formula  symmetry  case  theory  remark  result  measured
MgCdS2  R3m  -  RPBE  without LO-TO splitting  top zone-centre optical mode 315 1/cm  -
tetragonal NiSi₃P₄  #121  -  DFT (PBE)  -  lattice parameter a 5.206 Å; unit cell dimension c 10.44 Å; ρ 3.133 g cm⁻³; avg. NN distance rNN 2.212 Å; smallest first-neighbour distance of nickel 2.168 Å; distance from Ni to its farthest first-shell neighbor 2.168 Å  a = 5.16, c = 10.35 Å (diffraction)
ZrPtS4  P2/m  -4.5% uniaxial strain along [010], other dimensions held  PBE+D3(BJ)  -  avg. NN distance rNN 2.436 Å; smallest first-neighbour distance of platinum 2.399 Å; distance from Pt to its farthest first-shell neighbor 2.444 Å  -
trigonal Al₂SeS  #156  ordered, space group P3m1, 33% unlike pairs  PBE+D3(BJ)  -  formation energy per atom -0.78 eV/atom  -
heazlewoodite (nickel subsulphide)  -  biaxial ε∥ = +3.6%, (112̄0) plane  DFT (PBE)  -  average volume per atom 14.0 Å^3/atom  unstrained Ni3S2 (R32): volume = 13.50 Å³/atom (diffraction)
HfZrO4  Cmmm  at 4 GPa  DFT (PBEsol)  -  frequency of the lowest Γ-point optical mode (negative values denote imaginary frequencies) 95.81 1/cm; average ε∞ 4.935; mean long-wavelength refractive index 2.221  -
KNO2  Cm  -  WC  -  average volume per atom 18.7 Å^3/atom  volume = 18.41 Å³/atom (diffraction)
gamma′-Cu₃Al  -  -  DFT-LDA  -  N(E) within ~0.2 eV of EF 0.333 states/eV per atom  -
Cr2PbGeI2  -  sheet  DFT (PBE)  doubtful  N(E) within ~0.2 eV of EF 0.408 states/eV per atom; spin polarisation of the electronic states near the Fermi level 67.74 %  -
HfSn2Se6  P-3m1  on the lattice of HfPt2Se6  DFT-LDA  -  N(E) within ~0.2 eV of EF 0.090 states/eV per atom  -
orthorhombic SnGe₂SiO₈  #47  -  MACE-MPA-0 (machine-learned potential)  -  average volume per atom 10.0 Å^3/atom  -
Sr2RuO2S2  I4/mmm  -  DFT (PBEsol)  -  N(E) within ~0.2 eV of EF 0.538 states/eV per atom; spin polarisation of the electronic states near the Fermi level -26.12 %; largest on-site spin moment 1.131 μB  -
hexagonal Nb₃Co₃Ge₂Si  #189  biaxial ε∥ = -2%, (101̄0) plane  DFT (PBEsol)  -  unit cell dimension c 3.593 Å; ρ 8.742 g cm⁻³; avg. NN distance rNN 2.414 Å; smallest first-neighbour distance of cobalt 2.305 Å; distance from Co to its farthest first-shell neighbor 2.896 Å; lattice strain Δd/d0 of the (101̄0) planes 1.964 %  -
monoclinic GaAl₃B₂As₆  #8  biaxial ε∥ = -1%, (001) plane  DFT (PBE)  -  distance from Al to its farthest first-shell neighbor 2.529 Å; lattice strain Δd/d0 of the (001) planes 0.610 %  -
monoclinic GaAl₅PAs₅  #8  -  DFT (PBEsol)  doubtful  electron effective mass m* 0.32 m_e  -
NbWO4  I-4m2  +0.75% uniaxial strain along [100]  DFT (PBE)  -  N(E) within ~0.2 eV of EF 0.225 states/eV per atom  -
molybdic oxide  -  sheet, biaxially strained in plane by -1%  GLLB-SC  -  calculated smallest direct gap 4.160 eV  -
trigonal MnNbAs₂  #164  -  DFT (PBE)  -  ρ 7.299 g cm⁻³; avg. NN distance rNN 2.533 Å; lattice parameter a 3.573 Å; unit cell dimension c 6.124 Å; ⟨d⟩ from the As site to its 6 NNs 2.571 Å  -
matlockite-type SrFBr  P4/nmm  -  r2SCAN meta-GGA  doubtful  hole effective mass mh* harmonically averaged over directions 1.295 m_e  -
Ba3HfO5  I4/mcm  -  DFT-LDA  doubtful  hole effective mass mh* harmonically averaged over directions 1.155 m_e  -
monoclinic LiScTe₄  #14  shear strain of +2.25% between the [010] and [001] directions  DFT-LDA  -  strain energy 0.643 meV/atom; shear stress τ 0.360 GPa  -
orthorhombic Gd₃Co₆Sn₅  #71  -  PBE+U  -  average volume per atom 18.7 Å^3/atom  -
SnBiSbTe4  -  sheet  DFT (PBE)  -  E_vac − E_CBM 4.40 eV  -
orthorhombic TaReMo₂P₄  #25  biaxial ε∥ = +1%, (001) plane  PET-MAD-S 1.6 (machine-learned potential)  -  strain energy 3.606 meV/atom; direction-averaged in-plane stress σip (positive for tension) 3.920 GPa  -